First-principles data

the Cs2KRhF6 (110) surface [No. 225] (9.6 Å film) was studied in vdW-DF3-opt2 (remark: doubtful: it includes the strain energy of another functional's geometry), where its surface energy equals 0.48 J/m2.
Within PBEsol+D3(BJ), the (11-20) surface of Mg4SeTe3 [R3m] (6.7 Å film) is found to have an ionization potential of 5.62 eV.
Within PBEsol, a Mn dopant on a Fe site (MnFe) (4-fold site) in Fe3B2 [No. 127] (1 in 24) is found to have a substitution energy of 0.06 eV.
CoPt3Al4 [R3] was studied in PBEsol, where its formation energy equals -0.87 eV/atom.
Within mBEEF, the Ta2RuN3 (10-10) surface [No. 189] (13.3 Å film) is found to have a calculated band gap of 0.00 eV.
Within r²SCAN, the ZrCo2Ni4 (101) surface [No. 139] (3.7 Å film) is found to have a density of states within about 0.2 eV of the Fermi level of 0.928 states/eV per atom, a spin polarisation near the Fermi level of -58.55 % and a largest spin moment on one atom of 1.938 μB.
Within LDA, a W dopant on a Ta site (WTa) in rhombohedral Ba2BiTaO6 (1 in 4) is found to have a net spin moment of the cell of 1 μB and a largest spin moment on one atom of 0.553 μB.
In the lab, MnGa2Se4 (I-4) shows an optical gap of 2.5 eV (at 298 K, from a Tauc plot of absorption, on a single crystal). Within HSE06, Ag substituting for Mn in MnGa2Se4 [I-4] (1 in 5) is found to have a calculated widest gap near the Fermi level of 1.947 eV, a net spin moment of the cell of 19 μB and a largest spin moment on one atom of 4.462 μB.
Within HISS, the RbGeF2Cl (010) surface [No. 11] (9.0 Å film) is found to have a calculated band gap of 5.18 eV.
An Ag dopant on a Rh site (AgRh) in NbRh [No. 123] (1 in 16) was studied in PBEsol (remark: doubtful), where its substitution energy equals 1.31 eV.
Within HSE06, K5RbAu2Br4 [No. 5] is found to have a density of 3.530 g/cm³, a mean distance to the nearest neighbour of 3.352 Å, a lattice constant a of 8.300 Å, a lattice constant b of 14.43 Å, a lattice constant c of 8.299 Å and a β of the conventional cell of 109.7 °.
Within PET-MAD-S 1.6 (machine-learned potential), Y5AgSe4 [No. 12] is found to have a shear modulus (Hill average) of 29.66 GPa, a Young's modulus (Hill average) of 78.34 GPa, a Poisson's ratio (Hill average) of 0.321, a longitudinal speed of sound in a polycrystal of 4.380 km/s, a transverse speed of sound in a polycrystal of 2.251 km/s and an elastic Debye temperature of 258.0 K.